Simulation summary

monoclinic Mo₂Cr₃C₂ (C2/m) / MS-PBEl (remark: doubtful: the average over energy may be far from the value at the Fermi level itself, and can even change the other way) / electronic DOS in a window of about ±0.2 eV centered on the Fermi energy: 0.662 states/eV per atom
hexagonal Y₃CoGaS₇ (P6₃) / SevenNet-0 (machine-learned potential) / average volume per atom: 20.5 Å³ per atom
HfRhPb (Pnma), +1.5% uniaxial strain along [100] / HSE06 / electronic DOS in a window of about ±0.4 eV centered on the Fermi energy: 0.454 states/eV per atom
monoclinic ordered Cd₀.₆Mg₀.₄S₀.₂Te₀.₈ (Cm) / PBEsol / calculated band gap: 1.10 eV
orthorhombic SrTiO₃ (Amm2), on the lattice of BaTiO3 / PBEsol / hole effective mass (harmonic mean over directions): 1.307 m_e
monoclinic W₄CuAgGa₂ (Pm), +3% biaxial strain in the (001) plane, other dimensions held / r2SCAN (remark: doubtful) / strain energy per atom: 34.48 meV atom⁻¹
rhombohedral Al₅NAs₂Sb₂ (R3m), on the lattice of Ga5NAs2Sb2 / r2SCAN / electronic DOS in a window of about ±0.2 eV centered on the Fermi energy: 0.087 states/eV per atom
orthorhombic CSe₂ (Cmce) / DD-r²SCANH / calculated band gap: 3.32 eV
β-Ti / SCAN / electronic DOS in a window of about ±0.2 eV centered on the Fermi energy: 2.197 states/eV per atom / mean Fermi velocity ⟨v_F⟩: 2.998 10⁵ m/s
monoclinic Rb₂Si₂Se₅ (C2/c), -1.2% biaxial strain in the (001) plane / HSE06 / calculated E_g^dir: 3.517 eV
tetragonal MnIr₃ (I4/mmm), spins 120° spiral / HSE06 / calculated band gap: 0.00 eV
trigonal MnCo₃Al₂ (P-3m1), +3% uniaxial strain along [0001] / PBEsol+DMFT / calculated band gap: 0.00 eV
cubic NaBaHgSb (F-43m) / PBEsol / electron effective mass m*: 0.18 m_e
trigonal Ti₂WPt₃ (P3m1), at 12 GPa / MACE-MPA-0 (machine-learned potential) / average volume per atom: 15.0 Å³ per atom
orthorhombic AgAlS₂ (Fdd2) / PET-OMat-S (machine-learned potential) / average volume per atom: 21.6 Å³ per atom; vs experimental value: AgAlS2 (P3m1): volume 18.14 Å³/atom (diffraction)
UCo2Si2 (Fmmm) / LDA / electronic DOS in a window of about ±0.4 eV centered on the Fermi energy: 1.778 states/eV per atom / largest single-site spin moment (m_max): 1.133 μ_B